Computed values

At the PET-OMat-S (machine-learned potential) level, CaSnN2 (space group #122) (remark: doubtful: it relaxed to a cell whose proportions differ from the given one's by over 8%) shows a Hill-averaged shear modulus GH of 34.57 GPa, a Young's modulus E in the Hill approximation of 91.02 GPa, an elastic modulus C11 of 188.6 GPa, an elastic modulus C12 of 66.66 GPa, an elastic modulus C13 of 79.44 GPa and an elastic modulus C33 of 68.69 GPa. According to r²SCAN+D3(BJ)-ATM, ordered Mg0.25Zn0.75Se (space group #6) has a hole effective mass (harmonic mean over directions) of 0.403 m_e. At the MACE-MPA-0 (machine-learned potential) level, NaPd2H (space group Fd-3m) shows a formation energy from the elements of -0.22 eV atom⁻¹. According to r2SCAN meta-GGA, NaFeS3 (space group #148) (+2% isotropic strain within the (0001) plane) has a mean atomic volume of 19.5 Å³ per atom. At the DFT-LDA level, IrO2 (iridium oxide) (space group #136) (uniaxial strain ∥ [100]: +2%) shows a DOS near EF (about ±0.2 eV) of 0.472 states/eV per atom, an elastic strain energy of 1.060 meV atom⁻¹ and a uniaxial stress σ (positive in tension) of 1.848 GPa. According to SevenNet-0 (machine-learned potential), Cu3SbTe3S (space group #160) has an aggregate shear-wave velocity VS of 0.895 km/s and a Debye temperature ΘD from the average sound velocity of 102.0 K. At the HSE12s level, PtZn3 (space group #25) shows an aggregate shear-wave velocity VS of 2.149 km/s and a Debye temperature ΘD from the average sound velocity of 293.9 K. At the DFT (PBEsol) level, CoMn8 (space group I4/mmm) (remark: not the ground state; doubtful) shows a theoretical density of 8.939 g cm⁻³, a mean distance to the closest neighbouring atom of 2.422 Å, a cell length a of 7.327 Å, a lattice constant c of 3.449 Å and a mean bond length between the Mn site and its 12 nearest neighbours of 2.443 Å. At the DFT-LDA level, Tl3Ga3S3Te2Se (space group #157) shows a frequency of the lowest Γ-point optical mode (negative values denote imaginary frequencies) of 37.50 1/cm. At the r2SCAN meta-GGA level, Au2Zn (space group #139) (remark: without LO-TO splitting) shows a highest-frequency Γ mode without LO–TO splitting of 171 1/cm. At the DFT-LDA level, NaAgAlF6 (space group #5) shows a formation energy from the elements of -2.69 eV atom⁻¹. According to OFR2, ZrNb3C4 (space group Pmmm) has a DOS near EF (about ±0.2 eV) of 0.362 states/eV per atom. According to HSE06+D3, PbCl4 (lead tetrachloride) (space group #121) has a computed smallest valence-to-conduction band gap at the same k-point of 3.501 eV. At the HSE12 level, Ba2LaBiO6 (space group #12) (uniaxial strain ∥ [010]: -3%) shows a frequency of the lowest Γ-point optical mode (negative values denote imaginary frequencies) of 32.66 1/cm. At the LAK level, CrPb2 (space group P6422) (remark: doubtful) shows a DOS near EF (about ±0.2 eV) of 0.472 states/eV per atom. According to HSE06 hybrid DFT, Ti8CO (space group #225) has a mean atomic volume of 14.5 Å³ per atom. According to DFT (PBEsol), Ba2In3Ge (space group #166) (remark: without LO-TO splitting) has a highest-frequency Γ mode without LO–TO splitting of 161 1/cm. In the lab, LaFeO3 (Pnma) shows a highest zone-centre phonon of 641.9 cm⁻¹ (powder, 80 K, Raman). According to CHGNet 0.3.0 (machine-learned potential), cubic perovskite lanthanum ferrite (remark: without LO-TO splitting) has a highest-frequency Γ mode without LO–TO splitting of 528 1/cm. According to SevenNet-l3i5 (machine-learned potential), Mg2Si2P3Sb (space group C2) (remark: without LO-TO splitting) has a highest-frequency Γ mode without LO–TO splitting of 432 1/cm. At the HSE06 hybrid DFT level, La4Au2Zn3Ag3 (space group #42) shows a mean atomic volume of 24.1 Å³ per atom. At the HISS level, MnRu2As (space group #225) shows a frequency of the lowest Γ-point optical mode (negative values denote imaginary frequencies) of 184.9 1/cm. According to HSE06 hybrid DFT, PbSi3CGe3 (space group Pmm2) (+3.6% biaxial strain in the (100) plane, other dimensions held) has a frequency of the lowest Γ-point optical mode (negative values denote imaginary frequencies) of 79.39 1/cm. At the HSE06+D3(BJ) level, SiSSe (space group P21/c) shows a mean atomic volume of 23.7 Å³ per atom. At the HISS level, Rb2HgSiSe4 (space group #121) (in the K2HgSiSe4 lattice) shows a computed Eg of 3.31 eV.